L12 FePd3 (Pm-3m), Ni-for-Fe substitution (Ni_Fe), 25% Ni by r2SCAN meta-GGA => DOS near EF (about ±0.4 eV) 0.816 states/eV per atom, near-EF spin polarization -50.56 %, net spin magnetisation per cell 15.25 μB, largest local magnetic moment (spin contribution) 3.566 μB
hexagonal FeCoSi (P-62m), neutral antisite Fe on the Co sublattice (Fe_Co), 27-atom cell by HSEsol => DOS near EF (about ±0.4 eV) 0.215 states/eV per atom, near-EF spin polarization 3.29 %, net spin magnetisation per cell 32.09 μB, largest local magnetic moment (spin contribution) 2.863 μB
trigonal ordered GaTe0.5Se0.5 (P3m1), neutral vacancy on the Ga sublattice (V_Ga) (site 6 of 6), 36-atom cell by HSE06+D3(BJ) => theoretical largest energy gap near the Fermi level 0.394 eV, theoretical energy separation between the highest filled and lowest empty states 0.000 eV; vs observed: GaTe0.5Se0.5 (alloy, monoclinic, C2/m): band gap 1.8 eV (nanostructure, photoluminescence)
monoclinic Ti8C4O3 (C2/m), neutral C interstitial (C_i), 30-atom cell, from the pure elements by mBEEF (remark: doubtful: it includes the strain energy of another functional's geometry) => defect formation enthalpy ΔHf -1.94 eV